DFT results

compound & space group & system & method & atomic volume [Å3/atom] & experiment \\
\hline
NiRu$_7$ & Fm-3m, #225 & - & MS0 & 13.1 & - \\
Ir$_4$CuAuZn$_6$ & C2/m, #12 & C2/m configuration & r²SCAN & 13.7 & - \\
B4PBiSb2 & Pmm2 & - & r²SCAN & 16.9 & - \\
antimony arsenide (SbAs) & Pmma, #51 & Pmma chemical order, 67% hetero-pairs & rev-vdW-DF2 & 26.4 & SbAs (R-3m): volume = 25.35 Å³/atom (diffraction) \\